When V3Al (P4/mmm) (-2.4% biaxial strain in the (100) plane, other dimensions held) is calculated with GGA-PBEsol (remark: without LO-TO splitting), the highest Γ-point phonon frequency is 361 1/cm.

When Ca2BiSb2 (Immm) (-1.2% biaxial strain in the (100) plane) is calculated with rev-vdW-DF2 (remark: without LO-TO splitting), the highest Γ-point phonon frequency is 186 1/cm.

When Ca3Cd6BiSb2 (C2/m) is calculated with GGA-PBEsol (remark: without LO-TO splitting), the highest Γ-point phonon frequency is 211 1/cm.

When CaZnAl (P-62m) is calculated with GGA-PBEsol (remark: without LO-TO splitting), the highest Γ-point phonon frequency is 261 1/cm.

We ran GGA-PBEsol on SrLa2S2F4 (I4/mmm) (remark: without LO-TO splitting) and found that its highest Γ-point phonon frequency is 377 1/cm.

We ran MACE-MPA-0 (machine-learned potential) on BaPt3 (R-3m) (-4.5% uniaxial strain along [11-20]) (remark: without LO-TO splitting) and found that its highest Γ-point phonon frequency is 190 1/cm.

We ran rVV10 on SiH3Br (Cmc21) (remark: without LO-TO splitting) and found that its highest Γ-point phonon frequency is 2225 1/cm.

When InAuSb2 (Cmmm) is calculated with GGA-PBEsol (remark: without LO-TO splitting), the highest Γ-point phonon frequency is 152 1/cm.

We ran PET-OMat-S (machine-learned potential) on Ni4NbWAl6 (C2/m) (on the lattice of Ti4NbWAl6) (remark: without LO-TO splitting) and found that its highest Γ-point phonon frequency is 332 1/cm.

We ran PET-OMat-S (machine-learned potential) on tetragonal yttrium disilicide (+1.5% uniaxial strain along [100]) (remark: without LO-TO splitting) and found that its highest Γ-point phonon frequency is 395 1/cm.

We ran r2SCAN+D3(BJ) on InGa7Se6S2 (P3m1) (+2% uniaxial strain along [11-20], other dimensions held) (remark: without LO-TO splitting) and found that its highest Γ-point phonon frequency is 322 1/cm.

When Ga2Al4PNAs4 (Cm) (+3% shear strain between [001] and [010]) is calculated with GGA-PBEsol (remark: without LO-TO splitting), the highest Γ-point phonon frequency is 607 1/cm.

When AgIn2 (Fm-3m) is calculated with HSE (remark: without LO-TO splitting), the highest Γ-point phonon frequency is 124 1/cm.

In the lab, BiSbSe2Te (alloy, R-3m) shows a highest zone-centre phonon of 186.6 cm⁻¹ (5 K, Raman). We ran HSE06+D3(BJ) on BiSbSe2Te (P21/m) (remark: without LO-TO splitting) and found that its highest Γ-point phonon frequency is 196 1/cm.

When Zr6MoW3 (Amm2) is calculated with PET-MAD-S 1.6 (machine-learned potential) (remark: without LO-TO splitting), the highest Γ-point phonon frequency is 192 1/cm.

We ran MACE-MPA-0 (machine-learned potential) on Zr4IrCu (Cmmm) (remark: without LO-TO splitting) and found that its highest Γ-point phonon frequency is 198 1/cm.

When Hf2NbTe2 (I4/mmm) is calculated with rVV10 (remark: without LO-TO splitting), the highest Γ-point phonon frequency is 219 1/cm.

As measured, unstrained PbSe (Fm-3m) has a zone-centre TO phonon of 44 cm⁻¹ (300 K). We ran rVV10 on rock-salt PbSe (Fm-3m) (+4.5% shear strain between [110] and [001]) (remark: without LO-TO splitting) and found that its highest Γ-point phonon frequency is 51 1/cm.

We ran HSE on SiGeN2O (P1) (+0.75% biaxial strain in the (001) plane) (remark: without LO-TO splitting) and found that its highest Γ-point phonon frequency is 971 1/cm.

When W2MoC3 (Cm) is calculated with GGA-PBEsol (remark: without LO-TO splitting), the highest Γ-point phonon frequency is 703 1/cm.

We ran GGA-PBEsol on Sn2Si3Ge5 (R3m) (+1.5% shear strain between [0001] and [1-100]) (remark: without LO-TO splitting) and found that its highest Γ-point phonon frequency is 381 1/cm.

When Y2Cu3Ga (Cm) is calculated with GGA-PBEsol (remark: without LO-TO splitting), the highest Γ-point phonon frequency is 226 1/cm.

When Zr2Co (I4/mmm) is calculated with N12 (remark: without LO-TO splitting), the highest Γ-point phonon frequency is 230 1/cm.

When Li2GeSTe2 (P3m1) is calculated with PET-OMat-S (machine-learned potential) (remark: without LO-TO splitting), the highest Γ-point phonon frequency is 287 1/cm.

When Ca2HfNbSb4 (P2/m) is calculated with MACE-MPA-0 (machine-learned potential) (remark: without LO-TO splitting), the highest Γ-point phonon frequency is 199 1/cm.

We ran MACE-MPA-0 (machine-learned potential) on LuBiO4 (P2/c) (remark: without LO-TO splitting) and found that its highest Γ-point phonon frequency is 563 1/cm.

We ran GGA-PBEsol on MgCd2ZnSe4 (Pmm2) (remark: without LO-TO splitting) and found that its highest Γ-point phonon frequency is 279 1/cm.

When Mg3Cd2ZnSe6 (P-4m2) is calculated with GGA-PBEsol (remark: without LO-TO splitting), the highest Γ-point phonon frequency is 322 1/cm.

When Ga3AlBi3As (Pm) (on the lattice of Ga3AlSb3As) is calculated with r²SCAN (remark: without LO-TO splitting), the highest Γ-point phonon frequency is 353 1/cm.

We ran r²SCAN on AlBN2 (P-4m2) (at 7.5 GPa) (remark: without LO-TO splitting) and found that its highest Γ-point phonon frequency is 1112 1/cm.

When Sc2YAlN4 (P3m1) is calculated with r²SCAN (remark: without LO-TO splitting), the highest Γ-point phonon frequency is 701 1/cm.

When K2InBiI6 (R-3) is calculated with r²SCAN (remark: without LO-TO splitting), the highest Γ-point phonon frequency is 109 1/cm.